Calculated properties

Compound & Symmetry & System & lab value & Theory & Remark & Result \\
\hline
tetragonal ZrTi$_{2}$Ru$_{3}$ & P4/mmm, no. 123 & - & - & r2SCAN & metallic, and in good metals electrons carry most of the heat & electronic thermal conductivity from the Wiedemann–Franz law at 300 K 100 W/m·K; K/μ 2.12; longitudinal sound velocity 6.30 km s⁻¹; S-wave velocity V$_{S}$ 3.39 km s⁻¹; mean sound velocity v$_{m}$ 3.79 km s⁻¹; T$_{Debye}$ 453 K; minimum phonon thermal conductivity 1.2 W/m·K \\
KEu(SO4)F & P-1 & - & - & r2SCAN & - & CBM effective mass 0.57 m_e \\
La2CuSi & Amm2 & - & - & r2SCAN & - & elastic constant C$_{11}$ 102 GPa; elastic constant C$_{12}$ 28.8 GPa; elastic constant C$_{13}$ 30.7 GPa; elastic constant C$_{22}$ 89.6 GPa; elastic constant C$_{23}$ 46.4 GPa; elastic constant C$_{33}$ 67.0 GPa \\
BaAg2Zn5 & Immm & - & - & r2SCAN & - & imaginary part of the interband dielectric function at 3 eV 5.8; imaginary part of the interband dielectric function at 5 eV 3.8 \\
hexagonal Mg$_{3}$RhIr$_{2}$Ga$_{3}$ & P-62m, no. 189 & - & - & r2SCAN & - & imaginary part of the interband dielectric function at 0.5 eV 35; imaginary part of the interband dielectric function at 0.75 eV 26; imaginary part of the interband dielectric function at 1 eV 29; imaginary part of the interband dielectric function at 1.25 eV 32; imaginary part of the interband dielectric function at 1.5 eV 23; imaginary part of the interband dielectric function at 2 eV 12 \\
orthorhombic Pr$_{2}$TiO$_{5}$ & Pnma, no. 62 & - & - & r2SCAN & - & CBM effective mass 2.80 m_e \\
Sc4MgRu2Ga & R-3m & - & - & r2SCAN & - & ΔH$_{f}$ -0.48 eV/atom \\
tetragonal Mo$_{2}$Ni$_{9}$Zn & P4/mmm, no. 123 & - & - & r2SCAN & - & real part of the relative permittivity at 633 nm -6.3; optical dielectric constant (imaginary part, 633 nm) 41 \\
cubic Li$_{3}$NbS$_{4}$ & I-43m, no. 217 & - & - & r²SCAN shifted to the HSE06 gap & - & refractive index extrapolated to infinite wavelength 2.74; electronic part of the relative permittivity (ε$_{el}$) 7.48; refractive index at a wavelength of 589 nm 3.19; lowest photon energy with direct absorption coefficient α$_{dir}$ ≥ 1 μm⁻¹ 2.36 eV; theoretical offset of the absorption onset above the band gap 0.09 eV; lowest photon energy with direct absorption coefficient α$_{dir}$ ≥ 10 μm⁻¹ 2.56 eV \\
orthorhombic Ni$_{2}$PaRuO$_{8}$ & Cmmm, no. 65 & - & - & HSE06 & - & magnitude of the largest Ni magnetic moment within atomic spheres 1.67 Bohr magnetons; magnitude of the largest Ru magnetic moment within atomic spheres 0.47 Bohr magnetons \\
I4 Pd1 Tl2 & P4/mmm & - & - & r²SCAN + SOC & - & VB spin splitting 0.00 meV; spin-splitting coefficient α$_{VB}$ 0.00 eV Å; SOC-induced conduction-band spin splitting 0.00 meV; conduction-band spin-splitting coefficient α 0.00 eV Å \\
orthorhombic Pd$_{3}$PtSn & Pnma, no. 62 & - & - & r2SCAN & - & L* 83; CIE a* 0.00; b* coordinate in CIELAB colour space 5; C* (CIELAB color) 5 \\
orthorhombic In$_{2}$CrPuO$_{8}$ & Cmmm, no. 65 & - & - & r2SCAN & - & m*$_{h}$,a 1.4 m_e; m$_{h}$* (∥ b) 4.8 m_e; hole effective mass along the c axis 5.0 m_e \\
monoclinic NaGaCr$_{2}$O$_{8}$ & C2/m, no. 12 & - & - & r2SCAN & - & modulus of the gallium nuclear quadrupole coupling e²Qq/h 4.21 MHz; frequency of the uppermost Ga NQR line 2.12 MHz; V$_{zz}$ at the Cr nucleus 1.41 ×10²¹ V/m²; quadrupole asymmetry parameter for chromium 0.20; modulus of the chromium nuclear quadrupole coupling e²Qq/h 5.11 MHz; frequency of the uppermost Cr NQR line 2.57 MHz \\
orthorhombic AgMgSnSe$_{4}$ & Imma, no. 74 & - & - & r²SCAN+rVV10 & - & R at λ = 450 nm 23 %; R at λ = 550 nm 18 %; R at λ = 633 nm 19 %; R at λ = 650 nm 20 % \\
NaSn(BF4)F2 & P1 & - & - & r2SCAN & - & splitting of the top two valence bands 2.42 eV \\
tetragonal SrPtIn$_{3}$ & I4mm, no. 107 & - & - & r2SCAN & - & imaginary part of the interband dielectric function at 3 eV 10; imaginary part of the interband dielectric function at 5 eV 4.8 \\
triclinic CuSO$_{4}$ & P-1, no. 2 & - & CuSO4 (chalcocyanite, Pnma): density = 3.89 g/cm³ (calculated from the cell, X-ray cell) & r²SCAN+U & - & energy above the convex hull 25 meV/atom; mass density 3.56 g/cm^3 \\
tetragonal La$_{4}$Sn$_{2}$Bi & I-42d, no. 122 & - & - & r2SCAN & - & local magnetic moment on La 0.09 Bohr magnetons \\
trigonal Fr$_{2}$PaF$_{6}$ & P-3m1, no. 164 & - & - & r2SCAN & - & conduction-band density-of-states effective mass 2.0 m_e; effective density of states for electrons at T = 300 K 7.3e+19 per cm³; energy difference from the first conduction band to the next with the same spin 0.04 eV; energy separation to the opposite-spin conduction band minimum 0.06 eV; density of states effective mass of holes 16 m_e; N$_{v}$ at 300 K 1.6e+21 per cm³ \\
Y6SiS4 & Cmcm & - & - & HSE06 & - & theoretical E$_{g}$ 0.00 eV \\
monoclinic Na$_{3}$CrO$_{4}$ & P2$_{1}$, no. 4 & - & - & r²SCAN+U & - & average Bader volume per Na atom 9.2 Å³; average Bader volume per Cr atom 7.9 Å³; average Bader volume per O atom 20.2 Å³ \\
orthorhombic RbTlPdCl$_{4}$ & Pmmm, no. 47 & - & - & r²SCAN+rVV10 & - & splitting of the top two valence bands 0.15 eV \\
monoclinic Ag$_{2}$(NH$_{3}$)(N$_{5}$)$_{2}$ & P2$_{1}$/c, no. 14 & - & - & r2SCAN & - & conduction-band density-of-states effective mass 15 m_e; effective density of states for electrons at T = 300 K 1.5e+21 per cm³; energy separation to the next conduction band 0.00 eV; effective mass of a hole (m*$_{h}$) 9.9 m_e; density of states effective mass of holes 8.7 m_e; N$_{v}$ at 300 K 6.4e+20 per cm³ \\
monoclinic C$_{4}$H$_{4}$N$_{8}$O$_{2}$ & P2$_{1}$/c, no. 14 & - & volume = 10.03 Å³/atom (153 K, diffraction) & r²SCAN+rVV10 & - & mean atomic volume 9.6 Å3/atom \\
rhombohedral K$_{2}$BeMnCl$_{6}$ & R32, no. 155 & - & - & r²SCAN+U+rVV10 & - & energy above the convex hull 142 meV/atom; mass density 1.92 g/cm^3 \\
rhombohedral IrNb$_{3}$(PO$_{4}$)$_{6}$ & R3, no. 146 & 193Ir Mössbauer spectroscopy & - & r2SCAN & - & Ir isomer shift relative to Ir metal -2.70 mm/s \\
tetragonal BaCu$_{2}$BiSb & P4/nmm, no. 129 & - & - & r²SCAN+rVV10 & - & C$_{abs}$/V of a small sphere in water (400–700 nm) 14 μm²/μm³; C$_{abs}$/V of a small sphere in water (700–1350 nm) 9.4 μm²/μm³ \\
orthorhombic NiCoVS$_{4}$ & Imma, no. 74 & - & - & r2SCAN & - & avg. Bader charge (Ni) 0.58 e; avg. Bader charge (Co) 0.79 e; avg. Bader charge (V) 1.52 e; avg. Bader charge (S) -0.72 e \\
orthorhombic Cs$_{4}$Ru$_{2}$OCl$_{10}$ & Pbca, no. 61 & - & - & r²SCAN + SOC & - & VB spin splitting 0.00 meV; spin-splitting coefficient α$_{VB}$ 0.00 eV Å; SOC-induced conduction-band spin splitting 0.00 meV; conduction-band spin-splitting coefficient α 0.00 eV Å \\
CdCl2-type NiO$_{2}$ & - & - & - & r²SCAN+U+rVV10 & - & conduction-band density-of-states effective mass 3.1 m_e; effective density of states for electrons at T = 300 K 1.4e+20 per cm³; energy separation to the next conduction band 1.03 eV; effective mass of a hole (m*$_{h}$) 3.3 m_e; density of states effective mass of holes 13 m_e; N$_{v}$ at 300 K 1.1e+21 per cm³ \\
F6 Fe1 Ga1 & R$\bar{3}$ & - & - & r²SCAN+U & - & pressure coefficient of the band gap dE_g/dP 6.5 meV/GPa; theoretical change in band gap per unit volumetric strain -0.19 eV; theoretical rate of change of the minimum vertical gap with the natural logarithm of volume -0.43 eV; volume dependence of the magnetic moment, ∂ln m/∂ln V -0.01; bulk modulus (K) 28.6 GPa \\